Calculated properties

paraelectric LiNbO₃; mBEEF; mean atomic volume: 10.5 Å3/atom [lab value: volume 10.29 Å³/atom (diffraction)]